Simulation summary

- CsMgSiTe3 [C2/m, no. 12]: r2SCAN+rVV10 magnetic moment 0.0 μ_B/atom
- Ba3Bi4O12 [Im-3m, no. 229]: r2SCAN magnetic moment 0.0 μ_B/atom
- Na2Zn3O4 [C2/c, no. 15]: r2SCAN magnetic moment 0.0 μ_B/atom
- Y4GaTe3 [P2/c, no. 13]: r2SCAN magnetic moment 0.0 μ_B/atom
- ScSe2 [P-3m1, no. 164]: r2SCAN+D4 magnetic moment 0.0 μ_B/atom
- Cs2LuF5 [Cmcm]: r2SCAN magnetic moment 0.0 μ_B/atom
- Pa2SnO6 [C2/c]: r2SCAN magnetic moment 0.0 μ_B/atom
- Cu2B2O3I2 [P321, no. 150]: r2SCAN magnetic moment 0.0 μ_B/atom
- Tl2TeO3 [Pban, no. 50]: r2SCAN magnetic moment 0.0 μ_B/atom
- Zr24AsO47 [P1, no. 1]: PBEsol magnetic moment 0.0 μ_B/atom
- Sr2Zr7O16 [R-3, no. 148]: r2SCAN magnetic moment 0.0 μ_B/atom
- Ge3I4Br2 [P-3m1, no. 164]: r2SCAN+rVV10 magnetic moment 0.0 μ_B/atom
- ThSnNTe2 [P4/nmm, no. 129]: r2SCAN+rVV10 magnetic moment 0.0 μ_B/atom
- La24Cu7MnO48 [C2/m, no. 12]: r2SCAN+U (remark: the magnetic order is undecided) magnetic moment 0.1 μ_B/atom
- Ta2BSe2 [R-3m]: r2SCAN+rVV10 magnetic moment 0.0 μ_B/atom
- Ni3Cu [R-3m, no. 166]: r2SCAN (remark: the magnetic order is undecided) magnetic moment 0.5 μ_B/atom
- ZnInGaP4H4 [P-421m]: HSE06 magnetic moment 0.0 μ_B/atom
- NaAgF2 [R-3m, no. 166]: r2SCAN magnetic moment 0.0 μ_B/atom
- HfZr2Al12C12 [P3m1, no. 156]: r2SCAN magnetic moment 0.0 μ_B/atom
- InGa2As3 [Cmc2_1, no. 36]: r2SCAN+rVV10 magnetic moment 0.0 μ_B/atom
- ScPt6Bi2 [I4mm, no. 107]: r2SCAN magnetic moment 0.0 μ_B/atom
- Ca6TaO8 [Fm-3m]: r2SCAN (remark: the magnetic order is undecided) magnetic moment 0.0 μ_B/atom
- Ta15Se28 [P321, no. 150]: r2SCAN+rVV10 (remark: the magnetic order is undecided) magnetic moment 0.0 μ_B/atom
- Ni6Cu3InGa2 [P-3m1, no. 164]: r2SCAN (remark: the magnetic order is undecided) magnetic moment 0.1 μ_B/atom
- (H3O)2(N2O5)(NO3)2 [P-1, no. 2]: r2SCAN+rVV10 magnetic moment 0.0 μ_B/atom
- Sm2Ru2Sn [C2/c, no. 15]: r2SCAN (remark: 4f moments left out) magnetic moment 0.0 μ_B/atom
- ThPt3 [Pm-3m]: r2SCAN magnetic moment 0.0 μ_B/atom
- Bi3O4Cl [I23, no. 197]: r2SCAN magnetic moment 0.0 μ_B/atom
- BaIrO3 [Pnma, no. 62]: r2SCAN magnetic moment 0.1 μ_B/atom; vs experiment: BaIrO3 (9-layer polytype, C2/m): saturation moment per atom = 0.006 μB (5 K, magnetisation)
- Al4Nb3O14 [P3, no. 143]: r2SCAN magnetic moment 0.0 μ_B/atom
- AlB2-type NbB2 [P6/mmm, no. 191]: r2SCAN magnetic moment 0.0 μ_B/atom
- KSbO3 [R-3, no. 148]: r2SCAN+rVV10 magnetic moment 0.0 μ_B/atom